DFT results

Sc2InN3 (Immm) | RPBE | volume: 12.3 Å³ per atom
MoPt intermetallic (P-6m2, No. 187) | r²SCAN | density of states within about 0.2 eV of the Fermi level: 0.729 states/eV per atom | mean Fermi velocity: 5.867 10⁵ m/s
Al3AsPSb (P3m1, No. 156), biaxially strained by -4.5% in the (0001) plane | GGA-PBEsol | energy relative to the unstrained cell: 46.05 meV/atom | mean in-plane stress, positive in tension: -7.142 GPa
CSiTaTi (R3m, No. 160), lattice fixed to that of ZrTaCSi | GGA-PBE | mean distance to the nearest neighbour: 2.356 Å | mean distance from the Ti site to its 3 nearest neighbours: 2.178 Å
scandium oxide (Sc2O3) (R3m, No. 160) | PET-OMat-S+D3(BJ) (machine-learned potential) | volume: 12.3 Å³ per atom; vs experimental value: Sc2O3 (Ia-3): volume 11.96 Å³/atom (diffraction)
thallium cobalt oxide (Tl2Co2O3) (P4_32_12, No. 96) | PBE+U | formation energy: -0.94 eV per atom
rock-salt GeSe (Fm-3m) | MACE-MPA-0 (machine-learned potential) | formation energy: -0.22 eV per atom; vs experimental value: GeSe (Pnma): formation enthalpy -50.3 kJ/mol (298.15 K, fluorine combustion calorimetry)
ordered Rb0.5K0.5AsF6 (P-1, No. 2) | GGA-PBEsol | lattice constant a: 5.000 Å | lattice constant b: 5.003 Å | lattice constant c: 10.03 Å | density: 3.433 g/cm³ | mean distance to the nearest neighbour: 1.903 Å | shortest distance from As to its first shell of neighbours: 1.751 Å
lead germanide (PbGe15) (P3m1, No. 156) | PET-OMat-S (machine-learned potential) (remark: without LO-TO splitting) | highest zone-center phonon: 269 cm⁻¹
Hf2ZrGeO8 (Pmm2) | GGA-PBEsol | volume: 10.8 Å³ per atom
Ag2Cu2Al intermetallic (I4mm, No. 107), -2.4% biaxial strain parallel to (001), zero out-of-plane strain | GGA-PBEsol | mean distance to the nearest neighbour: 2.530 Å | shortest distance from Ag to its first shell of neighbours: 2.615 Å | longest distance from Ag to its first shell of neighbours: 3.093 Å
ordered GaAs0.25Sb0.75 (P3m1, No. 156) | GGA-PBE | formation energy: -0.17 eV per atom
B2 BePd (Pm-3m, No. 221) | PW91 | density of states within about 0.2 eV of the Fermi level: 0.402 states/eV per atom | mean Fermi velocity: 5.708 10⁵ m/s
ordered CdS0.5Se0.5 (P3m1, No. 156), [0001] axis strained uniaxially by +3% | PET-MAD-S 1.6 (machine-learned potential) | volume: 27.3 Å³ per atom
iridium cobalt silicide (IrCo2Si6) (P-3m1, No. 164) | r²SCAN | volume: 13.4 Å³ per atom
NbO6Pb2Sb (Amm2, No. 38) | PW91 (remark: doubtful: it relaxed to a cell whose proportions differ from the given one's by over 8%) | volume: 17.6 Å³ per atom